DFT-PBEsol run on InGaAl2Sb4 (Pm) finished: volume = 30 Å^3/atom
MEAM (force field) run on Mn2Fe5 (R-3m, #166), +1.5% uniaxial strain along [0001] finished: volume = 12 Å^3/atom
PET-MAD-S 1.6+D3(BJ) (machine-learned potential) run on Zn4S2SeTe (P3m1, #156), P3m1 order with 10% unlike pairs finished: volume = 22 Å^3/atom
Stillinger-Weber (force field) run on Cd2Zn2STe3 (Pm, #6) finished: volume = 28 Å^3/atom
DFT-PBEsol run on Ga5AlSb6 (Pm) finished: volume = 29 Å^3/atom
PBE+D3 run on cubic CsGeBr3 (Pm-3m), at 0.5 GPa finished: volume = 34 Å^3/atom
PET-OMat-S (machine-learned potential) run on VWSb2 (P-3m1, #164) finished: volume = 21 Å^3/atom
PET-OMat-S (machine-learned potential) run on ZrGa2-type TiAl2, -0.75% biaxial strain in the (001) plane finished: volume = 16 Å^3/atom; vs measured: unstrained TiAl2 (Cmmm): volume 16.09 Å³/atom (diffraction)
DFT-r2SCAN run on SrCaTi2O6 (I-42m), +1% uniaxial strain along [110] finished: volume = 12 Å^3/atom
PBE+U run on PdMn2O4 (Pbam) finished: volume = 11 Å^3/atom
Stillinger-Weber (force field) run on ordered HgSe0.75S0.25 (P-43m, #215), -1.2% biaxial strain in the (001) plane finished: volume = 27 Å^3/atom
MACE-MPA-0 (machine-learned potential) run on CoAuGa2Al2 (R-3m, #166) finished: volume = 17 Å^3/atom